crystal & space group & system & functional & remark & result & measured \\
\hline
InSbGeTe4 & R3m & neutral Sb-on-Te antisite (next to 3 Ge and 3 Sb), 28-atom cell, from the pure elements & r2SCAN & doubtful: it includes the strain energy of another functional's geometry & energy of formation 0.69 eV & - \\
scheelite-type CaMoO4 & - & Pd replacing Mo, 1 of 4 replaced & LDA & - & calculated maximum gap around the Fermi energy 1.723 eV; calculated energy gap between occupied and unoccupied states 0.759 eV & undoped CaMoO4 (I41/a): band gap 4.76 eV (single crystal, optical absorption edge) \\
La2MoO6 & P21/c & - & r²SCAN+rVV10 & - & calculated maximum gap around the Fermi energy 2.844 eV; calculated energy gap between occupied and unoccupied states 2.844 eV & La2MoO6 (I-42m): band gap 3.65 eV (powder, absorption edge from reflection spectrum) \\
tetragonal Ti2Pd2GaBi & I-42d & (110) surface, thickness t = 4.3 Å & PBEsol+DMFT & - & maximum dynamically screened moment of a d shell in the paramagnetic state 0.434 μ_B; instantaneous d-shell moment (maximum over sites) 1.702 μ_B & - \\
hexagonal BeLa3CrS7 & P6_3 & neutral S vacancy (site 1 of 3), 24-atom supercell, referenced to the pure elements & r²SCAN+rVV10 & not the ground state & energy of formation 4.02 eV & - \\
tetragonal Pd8Zn2P & P4/mmm & Hg replacing Zn, 1 of 8 replaced & r2SCAN & - & unit cell dimension a 3.888 angstrom; lattice parameter c 10.78 angstrom; mean distance between the dopant and its 12 nearest neighbours 2.826 angstrom; relative change in volume per atom 1.017 % & - \\
tetragonal Cd5S4Se & I-4 & (100) surface, thickness t = 9.3 Å & r²SCAN+rVV10 & - & electron affinity (EA) 4.65 eV & - \\
rhombohedral CaPd2NiGa4 & R-3m & (10-10) surface, thickness t = 6.0 Å & HSE06 & doubtful: it includes the strain energy of another functional's geometry & E_surf 1.19 J m⁻² & - \\